Hf2CSn (R3m) was studied in LDA, where its density of states N(E) averaged over approximately E$_F$ ± 0.2 eV equals 0.356 states/eV per atom and its ⟨v$_F$⟩ equals 6.071 10⁵ m/s.
Within PBEsol, orthorhombic PdNi$_2$AgSn$_2$ (#65) (+0.8% (100) biaxial strain) is found to have a cell volume per atom of 17.6 A^3/atom.
BiInSe3 (R3m) (at 3 GPa) was studied in r2SCAN, where its computed min. direct gap equals 0.946 eV.
Within PBEsol, LaB2C2 (I4/mcm) is found to have a density of states N(E) averaged over approximately E$_F$ ± 0.2 eV of 0.162 states/eV per atom.
Within PBEsol+D3(BJ), tetragonal RbMg$_4$P$_2$As (#123) (uniaxial [100] strain of +1.2%) (remark: without LO-TO splitting) is found to have a highest Γ-point phonon frequency of 366 cm^-1.
Within AM05, tetragonal Ti$_4$RhPd (#123) (-3% (001) biaxial strain) is found to have a cell volume per atom of 15.0 A^3/atom.
Within HSE06, tetragonal ordered MgGe$_{0.5}$Sn$_{0.5}$ (#139) is found to have a second-order elastic constant C$_{13}$ of 37.23 GPa, a second-order elastic constant C$_{33}$ of 97.28 GPa, a second-order elastic constant C$_{44}$ of 9.98 GPa and a ν$_{VRH}$ of 0.413.
Within r2SCAN, rhombohedral CaAu$_2$Al (#166) is found to have a formation energy of -0.68 eV/atom.
Within r2SCAN, W (Im-3m) (+0.5% uniaxial strain along [111]) is found to have a density of states N(E) averaged over approximately E$_F$ ± 0.2 eV of 0.400 states/eV per atom, a ⟨v$_F$⟩ of 8.560 10⁵ m/s, a Drude plasma energy ħω_p averaged over directions of 7.490 eV, a basal-plane Drude plasma energy ħω_p of 7.504 eV, a ħω_p,c of 7.463 eV and a ρ$_{0λ}$ averaged over transport directions of 8.953 10⁻¹⁶ Ω m². In the lab, W (Im-3m) shows a product of resistivity and mean free path of 10.1 10⁻¹⁶ Ω m² (film, by Fuchs' model, Fuchs-Sondheimer fit of resistivity against thickness). In the lab, unstrained W (Im-3m) shows a plasma energy of 6.41 eV (Drude fit by eye to infrared optical constants), a plasma energy of 6.2 eV (295 K, Drude fit) and a plasma energy of 7 eV (infrared surface-wave interferometry).
tetragonal ordered TaVSi$_2$Sb$_{1.5}$P$_{0.5}$ (#107) was studied in PBEsol, where its bulk elastic modulus equals 152 GPa.
orthorhombic Cu$_2$CdGeSe$_2$Te$_2$ (#42) was studied in optPBE-vdW, where its cell volume per atom equals 27.2 A^3/atom.
Within HSE06, tetragonal ordered Ta$_{0.5}$Nb$_{0.5}$Co$_3$ (#123) is found to have a density of states N(E) averaged over approximately E$_F$ ± 0.2 eV of 0.379 states/eV per atom.
tetragonal FePt$_2$Ni (#123) was studied in HSE03, where its cell volume per atom equals 13.8 A^3/atom.
VPt (P4/mmm) was studied in PBEsol, where its cell volume per atom equals 13.7 A^3/atom. Experimentally, VPt (P4/mmm) has a volume of 14.08 Å³/atom (diffraction).
orthorhombic germanium selenide (#63) (lattice fixed to that of GeTe) was studied in LDA, where its density of states N(E) averaged over approximately E$_F$ ± 0.2 eV equals 0.166 states/eV per atom and its ⟨v$_F$⟩ equals 4.318 10⁵ m/s.
tetragonal BaScF$_5$ (#123) was studied in GW (G₀W₀@PBE), where its computed band-gap energy equals 9.08 eV.
Within PBEsol, cubic Ta$_2$NbRu (#225) is found to have an electron-phonon mass enhancement parameter λ of 0.272 and an average distance an electron travels between collisions at 300 K of 11.32 nm.
Within r2SCAN+rVV10, tetragonal copper nitroprusside (FeCuC$_5$N$_6$O) (+2.4% (001) biaxial strain) is found to have a largest atomic spin magnetic moment of 0.746 Bohr magnetons, an energy relative to the unstrained structure of 11.47 meV atom⁻¹ and an average in-plane stress (tensile positive) of 3.705 GPa.
Within r2SCAN, SnSTe (F-43m) is found to have a cell volume per atom of 29.3 A^3/atom.
monoclinic YAgSSe (#4) was studied in PBEsol (remark: without LO-TO splitting), where its highest Γ-point phonon frequency equals 290 cm^-1.
tetragonal Cr$_2$Mn$_3$Al (#123) (at 10 GPa) was studied in rSCAN, where its density of states N(E) averaged over approximately E$_F$ ± 0.2 eV equals 0.508 states/eV per atom.
La2NiGa (P4/mmm) was studied in HSE06, where its lowest Γ-point phonon frequency excluding acoustic modes (imaginary reported as negative) equals 60.36 cm^-1.
hexagonal MoNi$_3$ (#194) was studied in HSE06, where its computed band-gap energy equals 0.00 eV.
Within r2SCAN+D3(BJ), monoclinic PdNiTe$_4$ (#10) (applied [001]–[010] shear of +2.25%) is found to have a density of states N(E) averaged over approximately E$_F$ ± 0.2 eV of 0.462 states/eV per atom, an energy relative to the unstrained structure of 1.553 meV atom⁻¹ and a τ of 0.994 GPa.